First-principles data

According to GGA-PBE, Cu6ZnGe (P-6m2) (+1.6% biaxial strain in the (0001) plane) has a density of electronic states g(E) within roughly 0.2 eV on either side of the Fermi level of 0.320 states/eV per atom.
At the GGA-PBE level, GaAlNAs (Pmm2) (-3% uniaxial strain along [001], other dimensions held) shows a density of electronic states g(E) within roughly 0.2 eV on either side of the Fermi level of 0.129 states/eV per atom.
According to WC, NiZnInSb (P3m1) (+1% biaxial strain in the (0001) plane) has a density of electronic states g(E) within roughly 0.2 eV on either side of the Fermi level of 0.400 states/eV per atom and an average band velocity magnitude at E_F of 7.591 10⁵ m/s.
At the GGA-PBEsol level, TaS (P-6m2) shows a density of electronic states g(E) within roughly 0.2 eV on either side of the Fermi level of 0.597 states/eV per atom and an average band velocity magnitude at E_F of 6.508 10⁵ m/s.
At the optB88-vdW level, Sc2AlSb3 (P-6m2) shows a density of electronic states g(E) within roughly 0.2 eV on either side of the Fermi level of 0.310 states/eV per atom.
According to r2SCAN meta-GGA, ZnCdS2 (P4/mmm) (remark: doubtful) has a density of electronic states g(E) within roughly 0.2 eV on either side of the Fermi level of 0.056 states/eV per atom.
According to GGA-PBEsol, IrCo2NiAl4 (Pmm2) has a density of electronic states g(E) within roughly 0.2 eV on either side of the Fermi level of 0.516 states/eV per atom, a degree of spin polarisation around E_F of 7.57 % and a largest single-site spin moment (m_max) of 0.372 Bohr magnetons.
At the r2SCAN meta-GGA level, an isolated sheet of SnSeTe shows a density of electronic states g(E) within roughly 0.2 eV on either side of the Fermi level of 0.696 states/eV per atom.
According to PW91, HfMoN2 (P-3m1) (remark: doubtful) has a density of electronic states g(E) within roughly 0.2 eV on either side of the Fermi level of 0.284 states/eV per atom.
According to DFT-LDA, MoReS2Se2 (P-6m2) has a density of electronic states g(E) within roughly 0.2 eV on either side of the Fermi level of 0.381 states/eV per atom.
At the DFT-LDA level, ordered Ti0.5Hf0.5Se2 (P-6m2) (remark: doubtful) shows a density of electronic states g(E) within roughly 0.2 eV on either side of the Fermi level of 0.343 states/eV per atom.
At the GGA-PBE level, Ta2VC3 (P-6) shows a density of electronic states g(E) within roughly 0.2 eV on either side of the Fermi level of 0.470 states/eV per atom.
At the TPSS level, Fe2CoNi (P4/mmm) shows a density of electronic states g(E) within roughly 0.2 eV on either side of the Fermi level of 1.135 states/eV per atom, an average band velocity magnitude at E_F of 2.453 10⁵ m/s, a degree of spin polarisation around E_F of -75.35 % and a largest single-site spin moment (m_max) of 2.707 Bohr magnetons.
According to WC, Zr3NbC4 (R-3m) has a density of electronic states g(E) within roughly 0.2 eV on either side of the Fermi level of 0.274 states/eV per atom.
According to GGA-PBEsol, ZrPtSi2 (Pmn21) (-3% biaxial strain in the (001) plane) has a density of electronic states g(E) within roughly 0.2 eV on either side of the Fermi level of 0.323 states/eV per atom, an energy relative to the unstrained structure of 26.06 meV atom⁻¹ and a mean in-plane stress (negative in compression) of -8.620 GPa.
According to GGA-PBEsol, GeCuPF (P4/mmm) has a density of electronic states g(E) within roughly 0.2 eV on either side of the Fermi level of 0.156 states/eV per atom, an average band velocity magnitude at E_F of 11.34 10⁵ m/s, a G_Hill of 48.72 GPa, a Hill Young's modulus E_H of 124.9 GPa, an elastic constant C11 of 140.0 GPa and an elastic constant C12 of 51.94 GPa.
At the GGA-PBEsol level, WP (F-43m) shows a density of electronic states g(E) within roughly 0.2 eV on either side of the Fermi level of 1.411 states/eV per atom, an average band velocity magnitude at E_F of 3.371 10⁵ m/s and an energy relative to the WC-type phase of 1126 meV atom⁻¹.
According to GGA-PBE, CoNiSi2 (Pmm2) has a density of electronic states g(E) within roughly 0.2 eV on either side of the Fermi level of 0.370 states/eV per atom, an average band velocity magnitude at E_F of 3.904 10⁵ m/s, a degree of spin polarisation around E_F of -25.44 % and a largest single-site spin moment (m_max) of 0.330 Bohr magnetons.
According to r2SCAN meta-GGA, Zr4MoN5 (R-3m) (on the lattice of Ti4MoN5) (remark: doubtful) has a density of electronic states g(E) within roughly 0.2 eV on either side of the Fermi level of 0.311 states/eV per atom.
At the GGA-PBEsol level, Mo2NiCo (P3m1) (on the lattice of Mo2RuCo) shows a density of electronic states g(E) within roughly 0.2 eV on either side of the Fermi level of 1.049 states/eV per atom, an average band velocity magnitude at E_F of 2.961 10⁵ m/s, a degree of spin polarisation around E_F of -9.62 % and a largest single-site spin moment (m_max) of 0.884 Bohr magnetons.
According to vdW-DF2, YSb2 (P6/mmm) (remark: doubtful) has a density of electronic states g(E) within roughly 0.2 eV on either side of the Fermi level of 0.902 states/eV per atom and an average band velocity magnitude at E_F of 5.316 10⁵ m/s.
According to WC, KIn2CAs (P4mm) (remark: doubtful) has a density of electronic states g(E) within roughly 0.2 eV on either side of the Fermi level of 0.194 states/eV per atom.
According to GGA-PBE, PbIn (R-3m) has a density of electronic states g(E) within roughly 0.2 eV on either side of the Fermi level of 0.467 states/eV per atom and an average band velocity magnitude at E_F of 11.44 10⁵ m/s.
According to GGA-PBEsol, ordered CoGe0.25Si0.75 (Pm) has a density of electronic states g(E) within roughly 0.2 eV on either side of the Fermi level of 0.603 states/eV per atom, a degree of spin polarisation around E_F of -13.40 % and a largest single-site spin moment (m_max) of 0.211 Bohr magnetons.
At the DFT-LDA level, rock-salt ScAs (Fm-3m) (+2% biaxial strain in the (001) plane, other dimensions held) shows a density of electronic states g(E) within roughly 0.2 eV on either side of the Fermi level of 0.139 states/eV per atom, an energy relative to the unstrained structure of 11.58 meV atom⁻¹ and a mean in-plane stress (negative in compression) of 4.688 GPa.
At the r2SCAN meta-GGA level, HfZrTi2N4 (Pmmm) shows a density of electronic states g(E) within roughly 0.2 eV on either side of the Fermi level of 0.406 states/eV per atom.
At the GGA-PBE level, NbWTe4 (P-6m2) shows a density of electronic states g(E) within roughly 0.2 eV on either side of the Fermi level of 0.538 states/eV per atom.
According to GGA-PBE, Ti2AgCu (P4mm) has a density of electronic states g(E) within roughly 0.2 eV on either side of the Fermi level of 0.611 states/eV per atom and an average band velocity magnitude at E_F of 3.600 10⁵ m/s.
At the GGA-PBE level, AlB2-type ZrB2 (+3.6% uniaxial strain along [11-20]) shows a density of electronic states g(E) within roughly 0.2 eV on either side of the Fermi level of 0.110 states/eV per atom, an energy relative to the unstrained structure of 20.01 meV atom⁻¹ and a uniaxial tensile stress (negative in compression) of 17.06 GPa.
At the r2SCAN+SOC level, CoNi3Ge2Si2 (Pm) shows a density of electronic states g(E) within roughly 0.2 eV on either side of the Fermi level of 0.263 states/eV per atom.
At the DFT-LDA level, fcc Al shows a density of electronic states g(E) within roughly 0.2 eV on either side of the Fermi level of 0.399 states/eV per atom, an average band velocity magnitude at E_F of 14.20 10⁵ m/s, a G_Hill of 30.63 GPa, a Hill Young's modulus E_H of 81.97 GPa, a Poisson's ratio (Voigt–Reuss–Hill average) of 0.338 and a longitudinal wave speed c_L in a polycrystal of 6.663 km s⁻¹. As measured, it has a shear modulus of 25 GPa (fcc, 298 K), a Young's modulus of 70 GPa (thin rod), a Poisson's ratio of 0.34 and a longitudinal speed of sound of 6.42 km/s (298 K).
At the GGA-PBEsol level, ordered GaSb0.75P0.25 (P-43m) (remark: doubtful) shows a density of electronic states g(E) within roughly 0.2 eV on either side of the Fermi level of 0.020 states/eV per atom.